formula; space group; case; measured; theory; remark; energy of formation [eV per atom]
Ti3Rh; Cmcm, orthorhombic; -; -; HSE06; doubtful: it includes the strain energy of another functional's geometry; -0.53
InBiS; C2/m, monoclinic; freestanding sheet, 1 ML; -; rVV10; -; -0.23
Sc2In2AlGa2N7; Cm, monoclinic; -; -; PET-MAD-S 1.6+D3(BJ) (machine-learned potential); -; -0.88
RbHgTlCl6; P312, trigonal; -; -; PBEsol; -; -1.02
ZrTaC; C2/m, monoclinic; -; -; r2SCAN+SOC; -; -0.70
Ca2RuIrO6; C2/m, monoclinic; -; -; MS2; doubtful: it includes the strain energy of another functional's geometry; -1.90
Cd4ZnTe5; Cm, monoclinic; -; -; N12; doubtful: it includes the strain energy of another functional's geometry; -0.38
Ruddlesden-Popper Rb3Cd2Cl7; -; -; -; r2SCAN+D4; -; -1.87
SrPbSe2; P4/mmm, tetragonal; -; -; r2SCAN+SOC; doubtful: it includes the strain energy of another functional's geometry; -1.48
FeIr2Ni; I-4m2; -; -; HSE06; doubtful: it includes the strain energy of another functional's geometry; -0.09
CrPd4; I4/m, tetragonal; -; -; r2SCAN; not the ground state; -0.11
Mg2CdZn2Te5; I-4m2; -; -; r2SCAN; -; -0.75
LaCu2O4; I41/a, tetragonal; -; -; MACE-MPA-0 (machine-learned potential); -; -1.80
TlMnAsI6; P312, trigonal; -; -; PET-OMat-S (machine-learned potential); -; -0.52
Pd2AuCu4; Cmcm, orthorhombic; -; -; MS-B86bl; doubtful: it includes the strain energy of another functional's geometry; -0.09
HfZr2TiS4O4; C2, monoclinic; -; -; rMS-RPBEl; -; -2.08
cadmium metastannate (CdSnO3); R3c, rhombohedral; -; -; GAM; doubtful: it includes the strain energy of another functional's geometry; -1.25
Ag2GaBO4; I-4, tetragonal; -; -; r2SCAN; -; -1.48
Mg2Hg4SeS5; P1, triclinic; -; -; PET-MAD-S 1.6 (machine-learned potential); -; -0.69
wurtz-stannite Ag2CdGeS4; -; -; -; PET-OMAD-S+D3(BJ) (machine-learned potential); -; -0.39
TiCu5; F-43m, cubic; -; -; SevenNet-l3i5 (machine-learned potential); -; -0.05
Pt5Ag4; I4/mmm; -; -; PBEsol; -; 0.03
LaYNi4Sn2; P-6m2, hexagonal; -; -; PBEsol; -; -0.51
BaUO4; Pbcm; -; formation enthalpy -1988 kJ/mol; SCAN+rVV10; -; -3.51